## Ge₄PbC₃ [P3m1]
HISS+SOC results
calculated band gap E_g: 0.00 eV

## Si4Ge3Sn [Cm], -1% biaxial strain in the (001) plane
HSEsol results
remark: doubtful
calculated band gap E_g: 0.22 eV

## MgPb₂ZnSe₄ [P4̄2m]
hybrid DFT (HSE06) results
calculated band gap E_g: 1.04 eV

## MgCd₂HgS₄ [Pm], +2.4% strain along [001], no Poisson relaxation
DD-RSH-CAM results
calculated band gap E_g: 2.59 eV

## Li2CdSnBr6 [R3], -0.75% biaxial strain in the (10-10) plane
rev-vdW-DF2 results
calculated band gap E_g: 2.41 eV

## HfAs [P4/nmm]
HISS results
calculated band gap E_g: 0.00 eV

## YZn₂Ga₂ [I4/mmm]
hybrid DFT (HSE06) results
calculated band gap E_g: 0.00 eV

## Al₄AsSb₃ [Amm2], 3 GPa
hybrid DFT (HSE06) results
calculated band gap E_g: 1.22 eV

## HfMoCo₄ [F4̄3m]
DFT (r2SCAN) results
calculated band gap E_g: 0.00 eV

## tungsten(IV) oxide (WO₂) [Fm3̄m]
MS2 results
calculated band gap E_g: 0.00 eV

## Zr2GaSb3 [P-4m2], +1.2% shear strain between [100] and [001]
hybrid DFT (HSE06) results
calculated band gap E_g: 0.00 eV

## cadmium monosulfide (CdS) [P4₂/mnm], under uniaxial strain of -1.2% in the [110] direction
GW (G0W0@HSE06) results
calculated band gap E_g: 2.58 eV
expt.: unstrained CdS (phase not stated): band gap = 2.4 eV (direct, bulk)

## B₄P₃Sb [Amm2], under uniaxial strain of +0.75% in the [100] direction
PBE0 results
calculated band gap E_g: 1.90 eV

## MgZn₃Se₄ [P4̄m2]
DFT-PBEsol results
calculated band gap E_g: 1.48 eV

## AlScGe₂O₇ [C2]
hybrid DFT (HSE06) results
calculated band gap E_g: 5.90 eV

## Mg₂HgTe₃ [Cc]
DFT (r2SCAN) results
calculated band gap E_g: 1.69 eV

## Hf₂GeN₄ [I4̄2d], under uniaxial strain of -1.2% in the [001] direction
DFT-PBEsol results
calculated band gap E_g: 1.49 eV

## Ga5Al3P8 [R3m]
hybrid DFT (HSE06) results
calculated band gap E_g: 2.08 eV

## Ge₇C [Amm2]
HISS results
calculated band gap E_g: 0.00 eV

## ScNaTe2 [P-421m]
hybrid DFT (HSE06) results
calculated band gap E_g: 1.34 eV
expt.: ScNaTe2 (R-3m): band gap = 1.2 eV (powder, optical absorption)

## Pd5Pt3Si4 [I-42m]
hybrid DFT (HSE06) results
calculated band gap E_g: 0.00 eV

## YHfNb₂Ge₂ [P4mm]
optB86b-vdW results
calculated band gap E_g: 0.00 eV

## ScTi2N3 [Immm]
AM05 results
calculated band gap E_g: 0.00 eV

## Mn₂Ga₂S₅ [P3̄m1]
rVV10 results
remark: not the ground state
calculated band gap E_g: 0.00 eV
expt.: band gap = 1.58 eV (powder, diffuse reflectance)